## rock-salt lanthanum phosphide in Fm-3m, cubic, strained +1.2% in shear between [110] and [001]
DFT (PBEsol) results
E_strain: 0.387 meV atom⁻¹
τ: 0.389 GPa

## HgSeTeZn in R3m, rhombohedral, ε_biax = -2% in the (10-10) plane
Stillinger-Weber (force field) results
frequency of the lowest Γ-point optical mode (negative values denote imaginary frequencies): 56.79 cm⁻¹

## niobium diarsenide (NbAs₂) in I4/mmm, tetragonal
RPBE results
calculated energy gap: 0.00 eV
measured: NbAs2 (C2/m): band gap 0 eV (a metal, no gap)

## CNNbW in P3m1, trigonal, ε_biax = +2.25% in the (0001) plane
DFT (PBE) results
a: 3.008 Å
length of lattice vector c: 5.718 Å
mass per unit volume: 11.22 g/cm³
average nearest-neighbor distance ⟨d_NN⟩: 2.226 Å
minimum first-shell distance around Nb: 2.290 Å
longest Nb bond length in the first coordination shell: 2.293 Å

## Y-Fe-Sn compound YFe₉Sn₄ in I4/mcm, tetragonal
DFT (PBE) results
net magnetic moment μ: 1.40 μ_B/atom

## Mn5FeSn2 in Amm2, -1% uniaxial strain along [010]
DFT (PBEsol) results
longest Sn bond length in the first coordination shell: 2.713 Å
average lateral strain: 0.283 %

## Nb2CN in P4/mmm
SevenNet-0 (machine-learned potential) results
mean atomic volume: 11.2 Å³/atom

## lanthanum praseodymium zinc silicide LaPrZn₆Si₄ in P6/mmm, hexagonal, ε_biax = -1.2% in the (0001) plane
DFT (PBEsol) results
a: 5.394 Å
length of lattice vector c: 8.130 Å
mass per unit volume: 6.358 g/cm³
average nearest-neighbor distance ⟨d_NN⟩: 2.648 Å
minimum first-shell distance around Zn: 2.550 Å
longest Zn bond length in the first coordination shell: 2.697 Å